DFT (PBEsol) run on Ni2 Si2 Y1 [I4/mmm], +2% equibiaxial strain in (110), other strain components zero (remark: without LO-TO splitting) finished: maximum zone-center phonon frequency (no LO-TO splitting) = 358 1/cm
DFT (PBEsol) run on Ca3 Ga1 O1 [Pm-3m], (001) plane strained biaxially by +1.6% (remark: doubtful: the k-mesh, or the interpolation on it, may be too coarse) finished: volume per atom = 21.6 Å^3/atom
HSE06 hybrid DFT run on Cu2 K1 Na1 Te2 [C2/m] finished: calculated band-gap energy = 1.58 eV
PET-OMAD-S (machine-learned potential) run on Al1 In2 Mg1 Sr2 [Cm], +2.25% uniaxial strain parallel to [010] (remark: without LO-TO splitting) finished: maximum zone-center phonon frequency (no LO-TO splitting) = 229 1/cm
HSE06 hybrid DFT run on La1 O4 Rb2 Y1 [P2/m] finished: volume per atom = 18.4 Å^3/atom
HSE06 hybrid DFT run on Co1 Ir1 Nb1 Ru1 [Pmmm], (001) plane strained biaxially by +1.6% finished: calculated band-gap energy = 0.00 eV
r2SCAN meta-GGA run on Cu3 Sn2 [C2/m] finished: volume per atom = 16.9 Å^3/atom
DFT (PBEsol) run on P2 Sb4 Sn3 Zn3 [Cm] (remark: doubtful: it relaxed to a cell whose proportions differ from the given one's by over 8%) finished: DOS near EF (about ±0.4 eV) = 0.144 states/eV per atom, E_mix (ref. ZnSnP2 and ZnSnSb2, both R3m) = 21.63 meV atom⁻¹
r2SCAN-L run on Cd1 Hg1 S1 Te1 [Cm] (remark: doubtful: it includes the strain energy of another functional's geometry) finished: heat of formation = -0.36 eV/atom
DSH run on P1 Ru1 Ta1 [F-43m], with the lattice vectors of TaRuAs finished: calculated band-gap energy = 1.17 eV
rVV10 run on Ti4MoS5Se5 [P3m1] finished: DOS near EF (about ±0.4 eV) = 0.432 states/eV per atom, Hill shear modulus = 26.46 GPa, Young's modulus E in the Hill approximation = 65.52 GPa, second-order elastic constant C11 = 123.9 GPa, second-order elastic constant C12 = 27.28 GPa, second-order elastic constant C13 = 16.02 GPa
r2SCAN meta-GGA run on Al7As5Sb2 [I-4m2] finished: effective mass of electrons = 0.39 m0
PET-OMAD-S (machine-learned potential) run on H5 Ir1 Sr2 [I4mm], +2.4% uniaxial strain parallel to [001] (remark: without LO-TO splitting) finished: maximum zone-center phonon frequency (no LO-TO splitting) = 1920 1/cm
HSE06 hybrid DFT run on Ga1 Ge1 K1 [P6_3/mmc] finished: calculated band-gap energy = 0.73 eV
HSE06 hybrid DFT run on Bi1 Cl6 In2 Rb1 [R3] finished: calculated minimum vertical band gap = 3.979 eV, harmonic mean of the directional hole effective masses = 2.677 m0, Hill shear modulus = 1.94 GPa, Young's modulus E in the Hill approximation = 5.52 GPa, second-order elastic constant C11 = 17.81 GPa, second-order elastic constant C12 = 15.09 GPa
rVV10 run on Y2IrNi3 [R-3m] finished: heat of formation = -0.57 eV/atom
PET-OMat-S (machine-learned potential) run on La6 N2 S1 Se3 [C2] finished: bulk elastic modulus = 78 GPa
TASK run on Ge1 Si2 [I4_1/amd] finished: calculated minimum vertical band gap = 0.870 eV
r2SCAN meta-GGA run on Fe1 La1 Mn1 Si2 [I-4m2] (remark: doubtful) finished: volume per atom = 17.5 Å^3/atom
DFT (PBEsol) run on Ru2AlP [P4/mmm] finished: room-temperature resistivity = 6.0 μΩ·cm
r2SCAN meta-GGA run on Al1 La1 Mg1 Pb2 [P3m1] finished: DOS near EF (about ±0.2 eV) = 0.126 states/eV per atom
HSE12s+SOC run on W2Ti2CuAl3 [P4mm] finished: DOS near EF (about ±0.2 eV) = 0.598 states/eV per atom
DD-RSH-CAM run on MgCaO2 [R-3m] finished: calculated minimum vertical band gap = 7.769 eV
HSE06 hybrid DFT run on P4 Sn3 [P-43m], with the lattice vectors of Ge3P4 finished: calculated band-gap energy = 0.58 eV
r2SCAN+rVV10 run on La1 Mg1 N1 O1 [P4/mmm] finished: effective mass of electrons = 0.25 m0
DFT-LDA run on N1 Ta1 Ti1 [P4/nmm] finished: DOS near EF (about ±0.2 eV) = 0.479 states/eV per atom
DFT (PBEsol) run on Ag2 Pb1 Te4 Zn1 [I-42m], P = 3 GPa finished: calculated band-gap energy = 0.00 eV
PET-OMat-S (machine-learned potential) run on Co2C [Pnnm], -2.25% biaxial strain in the (001) plane (remark: without LO-TO splitting) finished: maximum zone-center phonon frequency (no LO-TO splitting) = 719 1/cm
DFT (PBEsol) run on Mo2 Nb1 Si6 [C222], (001) plane strained biaxially by -1% finished: DOS near EF (about ±0.2 eV) = 0.288 states/eV per atom, E(ε) − E(0) = 3.887 meV atom⁻¹, mean biaxial stress (tension positive) = -4.664 GPa
PET-OMAD-S (machine-learned potential) run on Ge1 N1 Na1 [P6_3mc] finished: volume per atom = 14.2 Å^3/atom
HSE06 hybrid DFT run on hexagonal Sc3In [P63/mmc] finished: volume per atom = 23.5 Å^3/atom [measured: volume 23.13 Å³/atom (diffraction)]
HSE06 hybrid DFT run on Al2 Ga2 N5 Sc1 [R3m] finished: calculated band-gap energy = 3.79 eV